PdGe3O8 (Cmmm) / HSE06 / formation energy from the elements: -1.33 eV atom⁻¹
BeGa$_2$O$_4$ (I$\bar{4}$2d, tetragonal) / r2SCAN, quasi-harmonic to first order / r2SCAN-calculated average linear thermal expansivity at T = 300 K: 2.6 ×10⁻⁶ K⁻¹ / r²SCAN mean coefficient of linear thermal expansion (CLTE) between 300 and 1000 K: 4.6 ×10⁻⁶ K⁻¹ / thermodynamic Gruneisen parameter γ$_{th}$ at T = 300 K from the r2SCAN meta-GGA: 0.42 / α$_V$ B$_T$ (300 K, r²SCAN): 1.15 MPa/K
Nb$_2$BAs (P6$_3$/mmc, hexagonal), spin-orbit: if heavy / r²SCAN / phonon-limited resistivity at 300 K along the most conductive direction (r2SCAN, with any spin-orbit correction): 20.01 μΩ cm / ρ$_{max}$/ρ$_{min}$ over directions (r2SCAN, SOC-corrected where applicable): 2.22 / Ziman resistivity ρ$_e$-ph at T = 77 K (r²SCAN plus SOC correction, if any): 2.92 μΩ cm / temperature coefficient of the phonon-limited resistivity at 300 K (r2SCAN, with any spin-orbit correction): 0.428 % per K / r2SCAN Drude scattering time τ of electrons at 300 K, including any SOC correction: 16.0 fs / plasma frequency (r2SCAN, with any SOC correction): 3.11 eV
Co$_4$Be$_{16}$Al$_3$ (P$\bar{4}$3m, cubic) / r²SCAN / shear modulus G: 151 GPa / tensile modulus: 334 GPa
PbS$_2$ (C2/c, monoclinic) / r2SCAN+rVV10 / shear modulus G: 15 GPa / tensile modulus: 40 GPa
Te$_3$Se (C2, monoclinic) / r2SCAN+rVV10 / magnetic moment per atom: 0.00 μB/atom
Ti$_2$NbWC$_4$ (P2/m, monoclinic) / r²SCAN / electron-phonon resistivity at 300 K: 34.7 μΩ cm
Ag$_2$BiHg$_2$Al$_4$SbTe$_6$ (Pmm2, orthorhombic) / r²SCAN / magnetic moment per atom: 0.00 μB/atom
TiTa3 (R3m) / GGA-PBEsol / shear modulus G: 51 GPa / tensile modulus: 141 GPa
Gd$_2$Po$_2$O$_7$ (Fd$\bar{3}$m, cubic) / HSE06, on the structure from r2SCAN / high-frequency dielectric constant (HSE06): 5.45
Cu3Ag3Sn4Si6P12 (R3m) / r²SCAN / magnetic moment per atom: 0.00 μB/atom
ZnAlGeN3 (C222) / r²SCAN / magnetic moment per atom: 0.00 μB/atom
CaLaO$_2$ (R$\bar{3}$m, rhombohedral) / r²SCAN / lowest plasma energy E$_p$ over electric-field directions: 2.37 eV / middle principal plasma frequency normalised by the highest: 1 / integrated solar absorptance A$_{sol}$ of an optically flat surface: 51 % / visible light transmittance of a film 10 nm thick: 76 % / Q$_{LSP}$ (−ε′/ε″) at 633 nm: 0.41 / optical reflectance for 633 nm light: 56 %
Cd$_2$TeSe (P$\bar{4}$m2, tetragonal) / r2SCAN+rVV10 / density ρ: 5.71 g/cc / E$_{hull}$ (compound itself excluded from the hull): 15 meV atom⁻¹ / cohesive energy (E$_{coh}$): 2.57 eV atom⁻¹
PdAsSe (Pbcn), temperature: 600, bands: hse06, carriers: electrons, doping: 19 / AMSET without the carriers' screening of phonons (r2SCAN's bands fitted to HSE06's, with spin-orbit coupling) / polar optical phonon scattering rate of electrons in the pure crystal at 600 K: 25.0 per ps / S (AMSET, n$_e$ = 10¹⁹ cm⁻³, T = 600 K): -426 μV/K
Sc3AlO (Pm-3m), spin-orbit: if heavy / linear response in r2SCAN / r2SCAN electron-phonon coupling constant λ including any spin-orbit correction: 0.41
Li$_2$LuCu$_2$Te$_4$ (C2/m, monoclinic) / Meep, on r2SCAN+D4 / wire-grid polarizer extinction ratio at 248 nm: 42.3 dB / transmission of the wire grid at 248 nm: 42 %
LaCd$_2$ZnP$_3$ (Cmcm, orthorhombic) / GGA-PBEsol / average volume per atom: 22.2 A^3/atom
beta-SeO2 (Pmc21) / Boltzmann equation in r2SCAN+rVV10 / fractional contribution of intermode tunnelling to κ$_{ph}$ at T = 300 K from the phonon Boltzmann equation in r2SCAN: 13.07 % / κ$_L$,max/κ$_L$,min at 300 K (r2SCAN, BTE): 3.14 / worst-direction phonon thermal conductivity k$_{ph}$ at 300 K (Boltzmann transport, r2SCAN): 1.06 W/mK / r2SCAN BTE mode-averaged phonon linewidth normalized by frequency at 300 K: 3.94 % / average κ$_{lat}$ (r2SCAN+vdW, 300 K): 1.9 W/mK
SnTe (P213) / r²SCAN / average volume per atom: 34.4 A^3/atom [experiment: SnTe (Fm-3m): volume 31.55 Å³/atom (diffraction)]
SrAuO$_2$ (C2/m, monoclinic) / r2SCAN's harmonic phonons, and in part a learned potential's expansion of a structure that it relaxed and DFT didn't / band-gap shift ΔE$_g$ at 300 K from the static-lattice value, using r2SCAN phonons: -391 meV / ΔE$_g$(ZPR) with r²SCAN phonons: -275 meV / band-gap temperature coefficient dE_g/dT at about 300 K: -0.691 meV/K
ScAgCd (I4mm, tetragonal) / r2SCAN+rVV10 / average volume per atom: 19.5 A^3/atom
MgTiO2F2 (Cmmm) / HSE06 / highest Γ-point phonon frequency without LO–TO splitting (HSE06): 751 cm^-1
AlSi$_3$C$_3$N (Pmm2, orthorhombic) / HSE06 / magnetic moment per atom: 0.00 μB/atom